[PET-OMat-S (machine-learned potential)] WRuSi [No. 189]: atomic volume = 14.2 A^3/atom
[PBE] Lu2CoGa8 [No. 123]: atomic volume = 17.7 A^3/atom
[rev-vdW-DF2] Sn4Si4C5Ge3 [P3m1], +0.75% biaxial strain in the (10-10) plane: average DOS within approximately ±0.4 eV of the Fermi level = 0.151 states/eV per atom, E_strain = 0.991 meV/atom, average in-plane stress (tensile positive) = 1.113 GPa
[mBJ] Ni2GeO4 [Fd-3m]: net magnetic moment μ = 0.57 μB/atom
[PW91] CoCuAl2 [No. 123], at a pressure of 2.5 GPa: average DOS within approximately ±0.2 eV of the Fermi level = 0.402 states/eV per atom, ⟨v_F⟩ = 5.322 10⁵ m/s, spin polarisation near the Fermi level = 1.48 %, maximum local spin moment = 0.435 Bohr magnetons
[r²SCAN] SnSb2O6 [No. 146], R3 configuration, 80% heteroatomic pairs: atomic volume = 14.9 A^3/atom
[PET-OMAD-S (machine-learned potential)] Sr3ZrHfTiO9 [No. 38], +1.5% biaxial strain parallel to (100): atomic volume = 13.5 A^3/atom
[PW91] AgCu2Sn [No. 216], at a pressure of 8 GPa: atomic volume = 15.4 A^3/atom
[rev-vdW-DF2] AlN [P-6m2]: bulk modulus B_0 = 104 GPa [experiment: AlN (P63mc): bulk modulus 200 GPa]
[PBE] siegenite (CoNi2S4), +1.2% biaxial strain parallel to (001): average DOS within approximately ±0.4 eV of the Fermi level = 0.530 states/eV per atom
[PET-OMAD-S (machine-learned potential)] Cs2PbPBr [No. 65]: atomic volume = 41.1 A^3/atom
[PBEsol] PtLiSi [F-43m], +1% biaxial strain in the (001) plane: density ρ = 8.336 g/cm^3, ⟨d_NN⟩ = 2.460 Å, shortest center-to-vertex distance in the Si coordination polyhedron = 2.460 Å, longest Si–neighbour distance in the first coordination sphere = 2.460 Å, lattice strain Δd/d_0 of the (001) planes = -1.419 %
[PBEsol] MgSnO3 [No. 161]: atomic volume = 11.2 A^3/atom
[PBEsol] ordered Mg0.25Cd0.75S0.5Se0.5 [No. 156]: hole effective mass m_h* harmonically averaged over directions = 0.342 m0, Hill shear modulus = 15.77 GPa, modulus of elasticity (Hill average) = 43.22 GPa, elastic stiffness coefficient c11 = 78.13 GPa, elastic stiffness coefficient c12 = 47.47 GPa
[PBE] B2 RuSi, -2% biaxial strain parallel to (001): theoretical band-gap energy = 0.00 eV [experiment: unstrained RuSi (P213): band gap 0.31 eV (activated resistivity)]
[PBEsol] Sc3CuS3Te2 [No. 189]: heat of formation = -0.99 eV per atom
[PET-OMat-S (machine-learned potential)] ordered Mg0.25Cd0.25Zn0.5O [No. 38], +1.6% strain along [010], no Poisson relaxation: lowest q = 0 optical phonon frequency ν_opt (minus sign if imaginary) = 57.27 cm⁻¹
[PBEsol] Ba3ZrTi2O9 [No. 99], +2.4% strain along [100], no Poisson relaxation: electron effective mass = 0.66 m0
[HSE03] Li2MnF6 [No. 163]: theoretical band-gap energy = 4.95 eV
[PBE] TiMo2NiSi4 [Pm], -2% uniaxial strain along [100]: longest Ni–neighbour distance in the first coordination sphere = 2.558 Å, average transverse strain = 0.719 %
[PBEsol] MoSe2, two-dimensional crystal, uniaxial ΔL/L_0 = +0.5% along the in-plane direction orthogonal to a shortest lattice vector: E_strain = 0.210 meV/atom, σ_2D (uniaxial, tensile positive) = 0.561 N/m
[rev-vdW-DF2] SnBi2Sb2Te7 [No. 156], +1.6% biaxial strain parallel to (0001): lattice constant a = 4.465 Å, unit-cell edge length c = 23.54 Å, density ρ = 6.839 g/cm^3, ⟨d_NN⟩ = 3.114 Å, shortest center-to-vertex distance in the Bi coordination polyhedron = 3.097 Å, longest Bi–neighbour distance in the first coordination sphere = 3.283 Å
[PBE+D3] ordered In0.5Ga0.5S0.5Se0.5 [No. 160], +1.5% strain applied along the [11-20] axis: theoretical lowest direct band-gap energy E_dir = 0.752 eV
[PET-OMAD-S+D3(BJ) (machine-learned potential)] ZnGa2S4 [I-42m]: atomic volume = 19.4 A^3/atom